Computed values

With MACE-MPA-0 (machine-learned potential), we obtain for TiSiO4 (Pmc21) (remark: without LO-TO splitting) a top zone-centre optical mode of 1066 cm^-1.
With SCAN, we obtain for PtSi (Pm-3m) (remark: doubtful: it includes the strain energy of another functional's geometry) a formation energy of -0.3 eV per atom. Experiment gives PtSi (Pnma) a formation enthalpy of -120 kJ/mol (298.15 K).
Calculations on WFe2Al (Fm-3m) with DFT-PBEsol (remark: not the ground state) yield a formation energy of -0.3 eV per atom.
Calculations on BaO3Ti (Amm2) (-2% isotropic strain within the (100) plane) with DFT-PBEsol yield a V/N of 13 A^3/atom. Measurements on unstrained BaO3Ti (Amm2) find a volume of 12.85 Å³/atom (diffraction).
Calculations on CuNi (P4/nmm) with DFT-PBE yield a magnetization M of 0.2 μB/atom.
With DFT-r2SCAN, we obtain for a free-standing 2D crystal of S2Zr (in-plane strain: +2%, biaxial) an elastic strain energy of 8.541 meV atom⁻¹ and an avg. in-plane σ_2D (tension > 0) of 1.808 N/m.
With DFT-PBEsol, we obtain for CdS2SeZn2 (Imm2) (remark: without LO-TO splitting) a top zone-centre optical mode of 314 cm^-1.
Calculations on AgAlCoTi (P4mm) with DFT-PBE yield a formation energy of -0.3 eV per atom.